DFT results

Within DFT (r2SCAN), monoclinic VTaNbC₃ (vanadium tantalum niobium carbide) in Cm, No. 8 is found to have a calculated band-gap energy of 0.00 eV.
tetragonal RuFe₂Pt intermetallic in P4/mmm, No. 123 (+1% (001) biaxial strain) was studied in DFT-PBE, where its calculated band-gap energy equals 0.00 eV.
LaFeO3 in R3m was studied in DFT (r2SCAN), where its calculated band-gap energy equals 1.57 eV.
Within LDA (VWN), hexagonal TaMoS₄ (tantalum molybdenum sulfide) in P6̄m2, No. 187 (pressurized to 0.5 GPa) is found to have a calculated band-gap energy of 0.00 eV.
Within LDA+SOC, tetragonal diplatinum silicide in I4/mmm, No. 139 (+1.2% (110) biaxial strain) is found to have a calculated band-gap energy of 0.00 eV.
cubic NbTiLaKO₆ in F4̄3m, No. 216 was studied in DFT-PBEsol, where its calculated band-gap energy equals 0.00 eV.
Within r²SCAN+rVV10, tetragonal Ga₃Te₂S in I4/mmm, No. 139 (pressurized to 3 GPa) is found to have a calculated band-gap energy of 0.00 eV.
NaBiS2 in R-3m was studied in DFT-PBE, where its calculated band-gap energy equals 1.42 eV. In the lab, NaBiS2 (alloy, Fm-3m) shows a band gap of 1.4 eV (nanostructure, optical absorption).
Within GW (G₀W₀@LDA), cubic caesium telluride in Fm3̄m, No. 225 is found to have a calculated band-gap energy of 3.02 eV. In the lab, Cs2Te (Pnma) shows a band gap of 3.3 eV.
Within DFT-PBE, monoclinic cobalt monogermanide in C2/m, No. 12 (-0.8% (001) biaxial strain) is found to have a calculated band-gap energy of 0.00 eV. Experiment gives unstrained CoGe (P213) a band gap of 0 eV (metallic, no gap).
pyrochlore lanthanum dititanate (+2% (001) biaxial strain) was studied in hybrid DFT (HSE06), where its calculated band-gap energy equals 4.25 eV. Experiment gives La2Ti2O7 (P21) an optical gap of 4.05 eV (from a Tauc plot, at an unstated temperature, by diffuse reflectance, on a powder).
Within DFT-PBEsol, GeAs2S2Te2 in Imm2 (at 4 GPa) is found to have a calculated band-gap energy of 0.00 eV.
A sheet of ZnSiS3 (on the lattice of CdSiS3) was studied in hybrid DFT (HSE06), where its calculated band-gap energy equals 0.00 eV.
Within hybrid DFT (HSE06), monoclinic ScLuAl₂O₆ (scandium lutetium aluminum oxide) in P2₁/c, No. 14 (pressurized to 6 GPa) is found to have a calculated band-gap energy of 4.98 eV.
rhombohedral cadmium(II) chloride in R3̄m, No. 166 (+2% (0001) biaxial strain) was studied in HSE06@PBE, where its calculated band-gap energy equals 4.56 eV. Experiment gives unstrained CdCl2 (R-3m) a band gap of 6.4 eV (single crystal, near-normal-incidence reflectance).
Within DFT (LDA), orthorhombic TiGeO₄ in Cmmm, No. 65 (at the lattice parameters of SnGeO₄) is found to have a calculated band-gap energy of 0.82 eV.